Simulation summary

At the r2SCAN+U level, CoHPO4·H2O in R-3 shows a volume of 9.4 Å³ per atom.
At the r2SCAN level, ordered SrAu2In0.5Ga1.5 in P-4m2 shows a volume of 22.2 Å³ per atom.
At the r2SCAN level, MgAg2 in I4/mmm shows a volume of 17.7 Å³ per atom.
According to r2SCAN, ZrTaAs in I4/mmm has a volume of 18.4 Å³ per atom.
According to r2SCAN+rVV10, C4H18CaCl2O8 in C2/c has a volume of 9.0 Å³ per atom. In experiments on C4H18CaCl2O8 (C2/c), the volume is 9.49 Å³/atom (293 K, diffraction).
According to r2SCAN, RuPtP in Pnma has a volume of 14.5 Å³ per atom.
At the r2SCAN level, Ca2Co7P4 in Pmn21 shows a volume of 13.0 Å³ per atom.
According to r2SCAN, Na2Li3AuO4 in C2/m has a volume of 11.8 Å³ per atom.
According to r2SCAN, Ba2Ni3N2 in Aea2 has a volume of 19.3 Å³ per atom.
At the r2SCAN+rVV10 level, AgCdInS3 in Cm shows a volume of 24.5 Å³ per atom.
According to r2SCAN, Ti3InO in Imma has a volume of 15.0 Å³ per atom.
According to r2SCAN+rVV10, Sc4PCl6 in Pbam has a volume of 24.5 Å³ per atom.
At the r2SCAN+U level, ordered K0.5Li0.5PuO2 in Cmcm shows a volume of 15.7 Å³ per atom.
At the r2SCAN+rVV10 level, Ba8Sb5S in I-4 shows a volume of 39.3 Å³ per atom.
According to r2SCAN, RhZn6 in Fm-3m has a volume of 14.9 Å³ per atom.
At the r2SCAN level, Hf2Co5AlB2 in P4/mbm shows a volume of 11.3 Å³ per atom.
According to r2SCAN, Au2Zn3 in Cmcm has a volume of 15.3 Å³ per atom.
According to r2SCAN+rVV10, SrHI2 in C2/m has a volume of 35.0 Å³ per atom.
According to r2SCAN+rVV10, C13H13NOSe in P-1 has a volume of 9.6 Å³ per atom.
According to r2SCAN, TiRuIrIn in F-43m has a volume of 15.5 Å³ per atom.
According to r2SCAN, K2SrCdF6 in P21/c has a volume of 17.5 Å³ per atom.
According to r2SCAN+rVV10, Na3HBrCl in P21/m has a volume of 24.1 Å³ per atom.
At the r2SCAN+U+rVV10 level, CsTlCo2Cl8 in P-1 shows a volume of 29.6 Å³ per atom.
According to r2SCAN, Sc3Au2Ga4 in C2/m has a volume of 18.2 Å³ per atom.
At the r2SCAN level, Cu4AuZn3 in Pmma shows a volume of 13.0 Å³ per atom.
According to r2SCAN, Cs3Er(PO4)2 in P-3m1 has a volume of 17.5 Å³ per atom.
At the r2SCAN level, LaRhIn2 in Cmcm shows a volume of 23.2 Å³ per atom. As measured, it has a volume of 22.85 Å³/atom (diffraction).
According to r2SCAN, YScNi in C2/m has a volume of 22.2 Å³ per atom.
According to r2SCAN, La3Ni7Al2 in R-3m has a volume of 16.0 Å³ per atom.
According to r2SCAN, La5Ir2Pt in Cmcm has a volume of 34.4 Å³ per atom.
According to r2SCAN, RaMg2H6 in P4/mmm has a volume of 14.5 Å³ per atom.
At the r2SCAN level, LaIr4Si2 in P42/mnm shows a volume of 16.3 Å³ per atom.